Computed values

TaNb2CN2 (No. 12), P = 12 GPa; GGA-PBEsol; density of states within about 0.4 eV of the Fermi energy 0.407 states/eV per atom
PbGeCO6 (No. 3), P = 5 GPa; mBJ; calculated band gap 2.27 eV
C1b NiMnSb; GGA-PBE; atomic volume 17.6 Å³/atom [experiment: volume = 17.29 Å³/atom (diffraction)]
RbAgIn2Br8 (No. 2), P = 1 GPa; r²SCAN; lattice parameter a 6.846 angstrom; lattice parameter b 7.319 angstrom; lattice parameter c 7.402 angstrom; density 4.862 g cm⁻³; mean distance to the closest neighbouring atom 2.703 angstrom; shortest In–neighbor distance in the first coordination shell 2.567 angstrom
Pb3ZnSSe3 (No. 160); PET-OMat-S (machine-learned potential) (remark: without LO-TO splitting); highest optical phonon frequency at Γ 284 cm-1
PbCdTe2 (No. 166); PET-MAD-S 1.6 (machine-learned potential); Hill-averaged shear modulus G_H 17.76 GPa; Young's modulus E in the Hill approximation 46.88 GPa; C11 65.56 GPa; C12 33.67 GPa; C13 32.30 GPa; C33 63.25 GPa
ordered W0.5Mo0.5S0.5Se1.5 (No. 156), (0001) plane strained biaxially by -0.75%; PET-MAD-S 1.6+D3(BJ) (machine-learned potential); atomic volume 19.7 Å³/atom
Ba2HfPbO6 (No. 123); GW (G₀W₀@PBE); calculated smallest valence-to-conduction band gap at the same k-point 1.519 eV
kesterite copper zinc tin selenide; r²SCAN; lattice parameter a 5.700 angstrom; lattice parameter c 11.39 angstrom; density 5.630 g cm⁻³; mean distance to the closest neighbouring atom 2.441 angstrom; shortest Sn–neighbor distance in the first coordination shell 2.584 angstrom; d_max from Sn to its first coordination shell 2.584 angstrom [experiment: a = 5.685, c = 11.329 Å, density = 5.671 g/cm³ (tetragonal, single crystal, grown by Bridgman method, X-ray density)]
Ti2CN (No. 166), (0001) plane strained biaxially by +2%; GGA-PBEsol; atomic volume 9.9 Å³/atom
epsilon-Cu3Sn (No. 59); SevenNet-0 (machine-learned potential); E_form 0.00 eV atom⁻¹ [experiment: formation enthalpy = -32.8 kJ/mol (orthorhombic Cu3Ti type)]
MoAl5 (No. 182), ε_[0001] = +1%, uniaxial; r²SCAN; mean transverse strain ε_trans -0.184 %
pyrochlore yttrium hafnate, (001) plane strained biaxially by -3%; MACE-MPA-0+D3(BJ) (machine-learned potential); E_strained − E_unstrained 29.35 meV atom⁻¹; direction-averaged in-plane stress σ_ip (positive for tension) -12.50 GPa
WCrO6 (No. 6); PBE+D3(BJ) (remark: doubtful); directionally averaged hole effective mass (harmonic mean) 3.406 m0
ScCu2GaO4 (No. 164), ε_[0001] = +0.8%, uniaxial; GW (G₀W₀@PBE); calculated band gap 2.16 eV
HfMoO5 (No. 6), ε = -4.5% along [100], all other strain components zero; PET-MAD-S 1.6+D3(BJ) (machine-learned potential); E_strained − E_unstrained 19.85 meV atom⁻¹; stress along the uniaxial loading direction (positive for tension) -11.05 GPa
vacancy-ordered double perovskite caesium hexachloroplumbate(IV) (No. 225), ε_[111] = +0.75%, uniaxial; PBE+D3(BJ); calculated band gap 1.43 eV
InGa2P3 (No. 8), ε_[100] = +0.75%, uniaxial; GGA-PBE; directionally averaged hole effective mass (harmonic mean) 0.247 m0
orthorhombic barium diiodide (No. 62), (001) plane strained biaxially by +4.5%; GGA-PBE; atomic volume 46.8 Å³/atom [experiment: unstrained BaI2 (Pnma): volume = 42.18 Å³/atom (diffraction)]
ordered Sr0.5Ca0.5RuO3 (No. 121); r²SCAN; density of states within about 0.2 eV of the Fermi energy 0.293 states/eV per atom; spin polarization ratio near the Fermi energy -92.82 %; largest atomic spin magnetic moment 1.457 μB
NiAs-type MnSb (P63/mmc), -1% biaxial strain in the (0001) plane; GGA-PBE; net magnetization 1.57 μ_B/atom [experiment: unstrained MnSb (NiAs type, P63/mmc): saturation moment per atom = 1.75 μB (extrapolated to 0 K)]
AlGaP2 (P-4m2); DFT-LDA; atomic volume 19.8 Å³/atom
PbGeCl2I2 (No. 166); optB88-vdW; calculated smallest valence-to-conduction band gap at the same k-point 1.360 eV
WTi2 (No. 139); GGA-PBEsol; density of states within about 0.2 eV of the Fermi energy 1.704 states/eV per atom; Fermi velocity averaged over the Fermi surface 2.748 10⁵ m/s